First-principles data

| crystal | symmetry | theory | remark | result | expt. |
|---|---|---|---|---|---|
| ZrTi2Ga2 | P4/mbm, no. 127 | r²SCAN | - | electric field gradient V_zz at Zr 4.96 ×10²¹ V/m²; electric field gradient asymmetry η at the zirconium nucleus 0.00; magnitude of the Zr quadrupole coupling constant 21.1 MHz; highest nuclear quadrupole resonance frequency of zirconium 6.33 MHz; electric field gradient V_zz at Ti -3.10 ×10²¹ V/m²; electric field gradient asymmetry η at the titanium nucleus 0.30 | - |
| Au2InSb | P-6m2, no. 187 | r²SCAN | - | ρλ product along the least favorable axis 15.9 ×10⁻¹⁶ Ω m² | - |
| SrLaAgTe3 | P2_1/m, no. 11 | r²SCAN+rVV10 | - | elastic stiffness constant C11 47.3 GPa; elastic stiffness constant C12 25.3 GPa; elastic stiffness constant C13 29.4 GPa; elastic stiffness constant C22 77.0 GPa; elastic stiffness constant C23 23.6 GPa; elastic stiffness constant C33 56.8 GPa | - |
| ZnIn2Bi | P4/mmm, no. 123 | r²SCAN+rVV10 | - | magnitude of the Bi quadrupole coupling constant 220 MHz; highest nuclear quadrupole resonance frequency of bismuth 36.7 MHz | - |
| K2NaMoF6 | Fm-3m, no. 225 | r²SCAN+U | - | K/G 1.92; compressional wave velocity 4.92 km/s; transverse acoustic velocity 2.73 km/s; average sound velocity 3.04 km/s; Debye characteristic temperature 364 K; glass limit of κ_lat 0.93 W m⁻¹ K⁻¹ | - |
| Na2CePmS4 | P2/m, no. 10 | r²SCAN | 4f levels left out | ΔE_hull 0.0 meV per atom; density 3.89 g/cm³; total magnetic moment without the Pm 4f contribution 1 μB per formula unit | - |
| Mn3Pt12In | P4/mmm, no. 123 | r²SCAN | - | density of states at the Fermi level 0.75 per eV per atom | - |
| CaB6O10 | P2_1/c, no. 14 | r²SCAN | - | boron 2p occupation number per atom 1.1; band center ε_2p − E_VBM of occupied B states -5.03 eV; oxygen 2p occupation number per atom 4.9; band center ε_2p − E_VBM of occupied O states -3.02 eV | - |
| Y2CuGa5 | I4mm, no. 107 | r²SCAN | - | reflectance at 450 nm 67 %; reflectance at 550 nm 67 %; reflectance at 633 nm 66 %; reflectance at 650 nm 66 % | - |
| TiIr6Al5 | Immm, no. 71 | r²SCAN | - | wavelength at the reflectance minimum 530 nm; reflectivity at the dip wavelength 42 % | - |
| C12H12N4O2S | P-1, no. 2 | r²SCAN+SOC | - | valence-band spin splitting 0.00 meV; valence-band linear Rashba/Dresselhaus spin-splitting coefficient 0.00 eV Å; SOC-induced conduction-band spin splitting 0.00 meV; spin-splitting strength α in the conduction band 0.00 eV Å | - |
| SrYNi2As2 | P-3m1 | r²SCAN | - | perceptual lightness L* 72; color coordinate a* -6; CIELAB b* 19; C* (CIELAB color) 20 | - |
| V2Mn3 | I4/mmm | r²SCAN | - | d ln M/d ln V 1.11; bulk modulus 95.5 GPa | - |
| Y2Ni3Zn | Fmmm, no. 69 | r²SCAN | - | ρλ product along the least favorable axis 15.0 ×10⁻¹⁶ Ω m²; transport spin polarisation 10 % | - |
| ZrTa4Ru5 | P4/mmm, no. 123 | r²SCAN | - | mean atoms-in-molecules (AIM) basin volume for Zr 14.3 Å^3; mean atoms-in-molecules (AIM) basin volume for Ta 13.3 Å^3; mean atoms-in-molecules (AIM) basin volume for Ru 18.8 Å^3 | - |
| La2RhAgIn | P21/m | r²SCAN | - | mean atoms-in-molecules (AIM) basin volume for La 24.8 Å^3; mean atoms-in-molecules (AIM) basin volume for Rh 24.6 Å^3; mean atoms-in-molecules (AIM) basin volume for Ag 30.7 Å^3; mean atoms-in-molecules (AIM) basin volume for In 25.9 Å^3 | - |
| TiNbIn | P6_3/mmc, no. 194 | r²SCAN | - | interband imaginary permittivity ε″ at 3 eV 16; interband imaginary permittivity ε″ at 5 eV 5.8 | - |
| Sr2MgGa3Ge4 | P-4m2, no. 115 | r²SCAN | - | shear modulus of elasticity 21.9 GPa; E-modulus 58.1 GPa; Poisson's ratio (μ) 0.33; density 5.22 g/cm³; bulk modulus 55.8 GPa; universal elastic anisotropy index 1.6 | - |
| Na2CeUS4 | P2/m, no. 10 | r²SCAN | - | sulfur 3p occupation number per atom 4.8; band center ε_3p − E_VBM of occupied S states -3.81 eV | - |
| CsCu3MnSe4 | P2_1/m, no. 11 | r²SCAN | - | 3d-projected local density of states at the Fermi level per eV per copper atom 0.23; 3d-projected local density of states at the Fermi level per eV per manganese atom 0.37; 4p-projected local density of states at the Fermi level per eV per selenium atom 0.41 | - |
| SrSnBi | Cm, no. 8 | r²SCAN+rVV10 | - | absorption cross section per unit volume of a small sphere in water from 400 to 700 nm 12 μm²/μm³; absorption cross section per unit volume of a small sphere in water from 700 to 1350 nm 3.8 μm²/μm³ | - |
| HfSn2F8 | C2/m, no. 12 | r²SCAN+rVV10 | elastically unstable | elastic stiffness constant C44 -0.5 GPa; elastic stiffness constant C55 14.7 GPa; elastic stiffness constant C66 -5.9 GPa; elastic stiffness constant C15 -3.3 GPa; elastic stiffness constant C25 6.4 GPa; elastic stiffness constant C35 2.6 GPa | - |
| Y4IrSe3 | Cmmm, no. 65 | r²SCAN | - | DOS at E_F with SOC 0.54 per eV per atom | - |
| TiCoNi2 | P4/mmm, no. 123 | r²SCAN | - | free-carrier plasma energy without interband screening 3.21 eV; minimum unscreened ħω_p over polarizations 3.03 eV; lowest-energy plasmon 11.22 eV; total solar absorptance of an opaque surface 37 %; visible light transmission (VLT) through a 10 nm film 8 %; width of the hyperbolic frequency range 0.00 eV | - |
| FrPmSe2 | R-3m, no. 166 | HSE06 | 4f levels left out | computed smallest direct band-gap energy E_g,dir 3.11 eV; computed electronic band gap E_g with SOC included 2.39 eV; computed direct band gap with SOC 2.92 eV | - |
| Ni8Si2As | C2/m | r²SCAN | - | mean atomic volume 11.1 Å³/atom | - |
| MnCuAs | Pnma | r²SCAN | - | highest spin moment in any atom-centred sphere 4.03 μB; energy of the most stable non-altermagnetic spin configuration with respect to the most stable altermagnetic one -45 meV per magnetic atom | ordered moment 4.3 μB (for Mn, give or take 0.2, at 6 K, by neutron diffraction, on a single crystal of Cu₀.₉₈Mn₀.₉₆As) |
| Pd8Pt2Zn | C2/m, no. 12 | r²SCAN | - | B_0 195 GPa | - |
| CsTl2WBr8 | P2/m | r²SCAN+U+rVV10 | - | avg. Bader charge (Cs) 0.85 e; avg. Bader charge (Tl) 0.75 e; avg. Bader charge (W) 1.84 e; avg. Bader charge (Br) -0.52 e | - |
| La2GeWO8 | I-4, no. 82 | r²SCAN shifted to the HSE06 gap | - | zero-frequency electronic refractive index 2.00; optical dielectric constant 4.02; refractive index at 589 nm 2.04; Δn (long-wavelength limit) 0.042; Δn(589 nm) 0.046; Abbe coefficient 37 | - |
| ZrCo4Zn8 | I4/mmm, no. 139 | r²SCAN | - | density of states at the Fermi level 0.50 per eV per atom | - |
| K3SrNp2O9 | P3m1, no. 156 | r²SCAN+U | - | J_s 0.047 T | - |